Simulation summary

Within r2SCAN, IrLaAs (space group I4$_1$md) (+2% biaxial strain in the (100) plane) is found to have a length of lattice vector c of 15.23 Å, a mass density of 9.984 g/cm3, a ⟨d$_{NN}$⟩ of 2.723 Å, a minimum first-shell distance around As of 2.455 Å, a d$_{max}$ from As to its first coordination shell of 2.513 Å and a strain perpendicular to the (100) plane of -2.317 %.
Within r2SCAN, Ti3ReNi2 (space group P4/mmm) (-1.5% uniaxial strain along [100]) is found to have a length of lattice vector c of 8.839 Å, a mass density of 8.901 g/cm3, a ⟨d$_{NN}$⟩ of 2.609 Å, a minimum first-shell distance around Ni of 2.582 Å, a d$_{max}$ from Ni to its first coordination shell of 3.100 Å and an average lateral strain of 0.545 %.
SnIn$_2$CdO$_6$ (space group R3) (+3% uniaxial strain along [1-100]) was studied in r2SCAN, where its length of lattice vector c equals 14.52 Å, its mass density equals 7.139 g/cm3, its ⟨d$_{NN}$⟩ equals 2.102 Å, its minimum first-shell distance around Cd equals 2.202 Å, its d$_{max}$ from Cd to its first coordination shell equals 2.564 Å and its average lateral strain equals -1.058 %.
Within r2SCAN, WZn$_3$N$_4$ (space group I$\bar{4}$2m) (-1% biaxial strain in the (100) plane) is found to have a length of lattice vector c of 9.038 Å, a mass density of 7.484 g/cm3, a ⟨d$_{NN}$⟩ of 1.933 Å, a minimum first-shell distance around N of 1.876 Å, a d$_{max}$ from N to its first coordination shell of 2.043 Å and a strain perpendicular to the (100) plane of 1.165 %.
Within r2SCAN, chalcopyrite Ga$_{0.5}$Al$_{0.5}$N (+0.8% biaxial strain in the (100) plane) is found to have a length of lattice vector c of 8.948 Å, a mass density of 4.712 g/cm3, a ⟨d$_{NN}$⟩ of 1.909 Å, a minimum first-shell distance around Al of 1.891 Å, a d$_{max}$ from Al to its first coordination shell of 1.892 Å and a strain perpendicular to the (100) plane of -0.865 %.
Within r2SCAN, TiAg$_3$F$_7$ (space group R3m) (+2% uniaxial strain along [11-20]) is found to have a length of lattice vector c of 9.669 Å, a mass density of 5.729 g/cm3, a ⟨d$_{NN}$⟩ of 2.056 Å, a minimum first-shell distance around F of 1.914 Å, a d$_{max}$ from F to its first coordination shell of 1.979 Å and an average lateral strain of -0.703 %.
Within HSE06, delafossite copper gallium oxide (+0.5% biaxial strain in the (10-10) plane) is found to have a length of lattice vector c of 17.22 Å, a mass density of 6.208 g/cm3, a ⟨d$_{NN}$⟩ of 1.894 Å, a minimum first-shell distance around Ga of 1.988 Å, a d$_{max}$ from Ga to its first coordination shell of 1.998 Å and a strain perpendicular to the (10$\bar{1}$0) plane of -0.366 %. As measured, unstrained CuGaO2 (3-layer polytype, R-3m) has a = 2.97, c = 17.17 Å (powder). As measured, unstrained CuGaO2 (R-3m) has a density of 6.034 g/cm³ (X-ray).
B$_2$NP (space group P3m1) (+2% biaxial strain in the (10-10) plane) was studied in HSE06, where its length of lattice vector c equals 4.939 Å, its mass density equals 3.086 g/cm3, its ⟨d$_{NN}$⟩ equals 1.694 Å, its minimum first-shell distance around N equals 1.614 Å, its d$_{max}$ from N to its first coordination shell equals 1.767 Å and its strain perpendicular to the (10$\bar{1}$0) plane equals -0.565 %.
TeS$_2$ (tellurium disulfide) (space group R$\bar{3}$m) (+2.4% uniaxial strain along [11-20]) was studied in HSE06+D3, where its length of lattice vector c equals 18.34 Å, its mass density equals 4.156 g/cm3, its ⟨d$_{NN}$⟩ equals 2.652 Å, its minimum first-shell distance around S equals 2.652 Å, its d$_{max}$ from S to its first coordination shell equals 2.665 Å and its average lateral strain equals -0.631 %.
Within r2SCAN, MgSe (magnesium selenide) (space group P4$_2$/mnm) (+1.6% biaxial strain in the (100) plane) is found to have a length of lattice vector c of 4.339 Å, a mass density of 3.133 g/cm3, a ⟨d$_{NN}$⟩ of 2.567 Å, a minimum first-shell distance around Se of 2.567 Å, a d$_{max}$ from Se to its first coordination shell of 2.598 Å and a strain perpendicular to the (100) plane of -3.240 %. Experimentally, unstrained MgSe (rock salt, Fm-3m) has a density of 4.21 g/cm³.
Within HSE06, BiFrBr$_6$ (space group R$\bar{3}$) (+2.25% biaxial strain in the (11-20) plane) is found to have a length of lattice vector c of 9.819 Å, a mass density of 4.546 g/cm3, a ⟨d$_{NN}$⟩ of 2.826 Å, a minimum first-shell distance around Bi of 2.660 Å and a d$_{max}$ from Bi to its first coordination shell of 2.671 Å.
Within r2SCAN, cadmium silicon phosphide chalcopyrite (+2% biaxial strain in the (100) plane) is found to have a length of lattice vector c of 10.69 Å, a mass density of 3.880 g/cm3, a ⟨d$_{NN}$⟩ of 2.347 Å, a minimum first-shell distance around Cd of 2.578 Å, a d$_{max}$ from Cd to its first coordination shell of 2.584 Å and a strain perpendicular to the (100) plane of -1.981 %. In the lab, unstrained CdSiP2 (chalcopyrite, I-42d) shows a density of 4 g/cm³. In the lab, unstrained CdSiP2 (tetragonal, I-42d) shows a = 5.678, c = 10.423 Å.
Within r2SCAN, WCs$_2$O$_2$S$_2$ (space group C2/c) (-0.75% biaxial strain in the (001) plane) (remark: doubtful: two programs disagree under PBEsol) is found to have a length of lattice vector c of 10.19 Å.
NaK$_3$Se$_4$O$_{10}$ (space group Pm) was studied in r2SCAN (remark: doubtful: two programs disagree under PBEsol), where its length of lattice vector c equals 7.592 Å.
Within r2SCAN, VTiSi (space group P4/nmm) (+2% uniaxial strain along [100]) is found to have a length of lattice vector c of 6.941 Å, a mass density of 4.896 g/cm3, a ⟨d$_{NN}$⟩ of 2.532 Å, a minimum first-shell distance around V of 2.491 Å, a d$_{max}$ from V to its first coordination shell of 2.542 Å and an average lateral strain of -1.045 %.
Within r2SCAN, Cs2K2P2Zn (space group R-3m) (+0.75% biaxial strain in the (11-20) plane) is found to have a length of lattice vector c of 25.98 Å, a mass density of 2.859 g/cm3, a ⟨d$_{NN}$⟩ of 2.891 Å, a minimum first-shell distance around P of 2.203 Å, a d$_{max}$ from P to its first coordination shell of 2.203 Å and a strain perpendicular to the (11$\bar{2}$0) plane of -0.492 %.
Within r²SCAN+D3(BJ), Cl (chlorine) (space group P2$_1$/c) (remark: doubtful) is found to have a length of lattice vector c of 7.921 Å.
ScLu$_3$B$_8$ (space group P6/mmm) (+1% biaxial strain in the (11-20) plane) was studied in r2SCAN, where its length of lattice vector c equals 3.687 Å, its mass density equals 8.220 g/cm3, its ⟨d$_{NN}$⟩ equals 2.099 Å, its minimum first-shell distance around B equals 1.830 Å, its d$_{max}$ from B to its first coordination shell equals 1.901 Å and its strain perpendicular to the (11$\bar{2}$0) plane equals -0.231 %.
Within r2SCAN, 2H-silicon (-3% biaxial strain in the (10-10) plane) is found to have a length of lattice vector c of 6.145 Å, a mass density of 2.428 g/cm3, a ⟨d$_{NN}$⟩ of 2.313 Å, a minimum first-shell distance around Si of 2.313 Å, a d$_{max}$ from Si to its first coordination shell of 2.339 Å and a strain perpendicular to the (10$\bar{1}$0) plane of 1.495 %. In the lab, unstrained Si (Fd-3m) shows a density of 2.3 g/cm³ (bulk). In the lab, unstrained Si (δ, hP4, P63/mmc) shows a = 3.8, c = 6.28 Å (metastable, decompressed from β-Si).
Al4SeS3H4 (space group P1) was studied in r²SCAN+D3(BJ) (remark: doubtful), where its length of lattice vector c equals 10.99 Å.
Within r2SCAN, OsRbCsO$_2$F$_4$ (space group Cm) (+3% biaxial strain in the (001) plane) (remark: doubtful: two programs disagree under PBEsol) is found to have a length of lattice vector c of 4.767 Å, a minimum first-shell distance around Cs of 3.071 Å and a d$_{max}$ from Cs to its first coordination shell of 3.353 Å.
HgAcO$_6$I (space group P312) (+3% biaxial strain in the (10-10) plane) was studied in r2SCAN, where its length of lattice vector c equals 5.276 Å, its mass density equals 7.454 g/cm3, its ⟨d$_{NN}$⟩ equals 2.011 Å, its minimum first-shell distance around Ac equals 2.515 Å, its d$_{max}$ from Ac to its first coordination shell equals 2.616 Å and its strain perpendicular to the (10$\bar{1}$0) plane equals -3.333 %.
LiCuGa2Se4 (space group I-4) (-0.75% uniaxial strain along [110]) was studied in r2SCAN, where its length of lattice vector c equals 11.10 Å, its mass density equals 4.883 g/cm3, its ⟨d$_{NN}$⟩ equals 2.429 Å, its minimum first-shell distance around Ga equals 2.418 Å, its d$_{max}$ from Ga to its first coordination shell equals 2.428 Å and its average lateral strain equals 0.210 %.
VF$_5$ (vanadium pentafluoride) (space group Cc) (at 1.5 GPa) was studied in r²SCAN+D3(BJ), where its length of lattice vector c equals 7.506 Å, its mass density equals 3.181 g/cm3, its ⟨d$_{NN}$⟩ equals 1.719 Å and its d$_{max}$ from F to its first coordination shell equals 1.733 Å.